Computed values

## In2BAlSb2P2 (space group P1)
r2SCAN results
m_h* (harmonic average over directions): 0.141 m₀

## LiFeBa2 (space group R3m)
r2SCAN results
remark: not the ground state; doubtful: the run may have ended in a false, metastable or unconverged electronic or spin state
theoretical electronic band gap: 0.00 eV

## Ge3Si7 (space group Imm2)
sX-LDA results
theoretical electronic band gap: 0.65 eV
experiment: Si0.7Ge0.3 (alloy, amorphous): optical gap = 1.5 eV (film, hydrogenated (a-SiGe:H), Tauc plot)

## Cu2MgCa3 (space group P4/mmm)
r2SCAN results
a: 3.533 Å
c: 12.04 Å
mass density: 3.001 g cm⁻³
mean nearest-neighbour distance: 3.130 Å
Cu–neighbour distance averaged over the 8 closest atoms: 3.061 Å

## Pb5S4Se (space group C2/m)
PBEsol results
volume: 26.2 Å³/atom

## In2AgAsTe2 (space group I-4m2)
r2SCAN results
volume: 32.1 Å³/atom

## Ca4GeP (space group P4/mmm)
LDA results
electronic density of states near the Fermi level (within about 0.2 eV): 0.433 states/eV per atom

## B2NSb (space group R3m)
r2SCAN results
volume: 12.2 Å³/atom

## Cs2PbZn2Se4 (space group C2/m)
MACE-MPA-0+D3(BJ) (machine-learned potential) results
E_f: -0.89 eV atom⁻¹

## chalcopyrite InAgS2
HSE06 results
volume: 24.8 Å³/atom
experiment: volume = 24.16 Å³/atom (diffraction)

## Pt2TaSSe5 (space group P3m1), +1.6% biaxial strain in the (0001) plane, other dimensions held
HSE12+SOC results
theoretical electronic band gap: 0.00 eV

## In2B6N5P3 (space group P3m1)
r2SCAN results
volume: 10.5 Å³/atom

## Ga2AgCo2 (space group P-3m1)
LDA (VWN) results
electronic density of states near the Fermi level (within about 0.2 eV): 0.866 states/eV per atom
largest local spin magnetic moment μ_spin: 0.000 Bohr magnetons

## InWO4 (space group P21/c), -1.2% uniaxial strain along [100]
PBEsol results
remark: without LO-TO splitting
ω_max(Γ): 765 1/cm

## NbNiAl2 (space group Pmmn)
PBEsol results
electronic density of states near the Fermi level (within about 0.2 eV): 0.576 states/eV per atom
polycrystalline shear modulus in the Voigt-Reuss-Hill approximation: 75.56 GPa
Young's modulus (Voigt–Reuss–Hill average): 195.0 GPa
ν_VRH: 0.290
polycrystalline longitudinal elastic wave velocity v_l: 6.570 km/s
isotropic aggregate V_S: 3.572 km/s

## AlZnPdRh (space group P4mm), at 3 GPa
rSCAN results
electronic density of states near the Fermi level (within about 0.2 eV): 0.289 states/eV per atom
mean carrier speed at the Fermi energy: 6.287 10⁵ m/s